Compound & Space group & Case & Theory & Remark & Volume [Å³ per atom] & lab value \\
\hline
FePS$_{3}$ & C2/m & - & rev-vdW-DF2 & not the ground state & 18.8 & volume = 19.73 Å³/atom (diffraction) \\
Al$_{2}$B$_{2}$N$_{3}$Sb & P3m1 & under 5 GPa & GGA-PBEsol & - & 10.8 & - \\
ZrN & P6$_{3}$/mmc & - & GGA-PBEsol & - & 11.9 & ZrN (Fm-3m): volume = 11.99 Å³/atom (diffraction) \\
LiPTeO$_{6}$ & Imma & - & r2SCAN+D3(BJ)-ATM & - & 11.4 & - \\